Computed values

| compound | symmetry | case | functional | remark | result | expt. |
|---|---|---|---|---|---|---|
| orthorhombic Ga3Al2AsNP3 | C2221 | +1% isotropic strain within the (001) plane | GGA-PBEsol | - | volume 18.5 Å3/atom | - |
| orthorhombic ZrPdSi | Pnma | - | HISS | - | volume 16.2 Å3/atom | - |
| In4Al2N5As | P3m1 | on the lattice of In4Ga2N5As | DFT-LDA | - | electronic density of states near the Fermi level (within about 0.4 eV) 0.190 states/eV per atom | - |
| Ti4NiRh | P4/mmm | -1% biaxial strain in the (001) plane | r²SCAN | - | energy relative to the unstrained structure 2.678 meV/atom; average in-plane stress (tensile positive) -2.489 GPa | - |
| Ag2SbF8 | C2/m | - | SevenNet-0 (machine-learned potential) | doubtful: it includes the strain energy of another functional's geometry | ΔEf -1.73 eV per atom | - |
| tetragonal iron hemiboride | I4/mcm | +2.4% isotropic strain within the (001) plane | GGA-PBEsol | - | average in-plane stress (tensile positive) 12.12 GPa | - |
| triclinic C16H4Cl4N4 | P-1 | 6 GPa | HSE06+D3 | - | volume 10.3 Å3/atom | C16H4Cl4N4 (P-1) at ambient pressure: volume = 12.89 Å³/atom (296 K, diffraction) |
| hexagonal CsZnP | P-6m2 | - | r²SCAN | doubtful | reciprocal of the direction-averaged inverse hole effective mass 0.259 m0 | - |
| cubic Ta3VC4 | Pm-3m | - | PET-MAD-S 1.6 (machine-learned potential) | - | lowest zone-center optical phonon frequency (negative if imaginary) -26.66 cm⁻¹ | - |
| monoclinic antimony(III) iodide | C2/m | - | r²SCAN+rVV10 | - | G_VRH 7.47 GPa; VRH-averaged elastic modulus E 18.78 GPa; ν_VRH 0.257 | - |
| tetragonal CaCuBi | P4/nmm | - | GGA-PBEsol | - | volume 23.6 Å3/atom | - |
| orthorhombic LaZn4Ga2 | Cmmm | - | PET-OMat-S (machine-learned potential) | - | ΔEf -0.35 eV per atom | - |
| monoclinic Ni6Ga2Zn | C2/m | - | HSE | - | calculated bandgap 0.00 eV | - |
| cubic V6CuCo | Pm-3 | - | SevenNet-l3i5 (machine-learned potential) | - | ΔEf -0.10 eV per atom | - |
| orthorhombic Cu3ClI2 | Imm2 | - | GGA-PBEsol | - | S-wave velocity of the polycrystalline material 1.598 km/s; Debye temperature from elastic constants 186.4 K | - |
| triclinic TeSe | P1 | under uniaxial strain of -0.5% in the [100] direction | HSE06+D3 | - | calculated bandgap 1.37 eV | unstrained Se0.5Te0.5 (alloy, P3121): optical gap = 0.75 eV (approximate, nominal composition, optical absorption) |
| cubic La2CdS4 | Fd-3m | - | GGA-PBEsol | - | volume 28.0 Å3/atom | - |
| orthorhombic elemental nitrogen | Immm | 3 GPa | LAK | - | onset energy of strong light absorption (abs. coeff. 10/μm) 8.302 eV; reflectance (589 nm) 4.167 %; RI at 589 nm 1.513; Im(ñ) at 589 nm 0.000; RI at 193 nm 1.693; Im(ñ) at 193 nm 0.000 | N2 (solid) at ambient pressure: refractive index = 1.22 (4 K) |
| Rh2CuNiAl2 | Fmm2 | - | r²SCAN | - | volume 15.3 Å3/atom | - |
| trigonal Cr4VSe8 | P-3m1 | - | SevenNet-l3i5 (machine-learned potential) | - | bulk modulus K 45 GPa | - |
| monoclinic PdAuAg2Sn6 | P2 | under uniaxial strain of +1.6% in the [100] direction | GGA-PBEsol | - | volume 22.8 Å3/atom | - |
| orthorhombic SnGe2C4Si | Aem2 | - | PBEsol+D3 | doubtful: it includes the strain energy of another functional's geometry | energy relative to the ordered I-4 structure 5.409 meV/atom | - |
| orthorhombic AlLu2TaO7 | Cmcm | - | GGA-PBEsol | - | calculated bandgap 1.51 eV | - |
| BaO6Br2 | C2/c | - | AM05 | - | calculated bandgap 4.40 eV | - |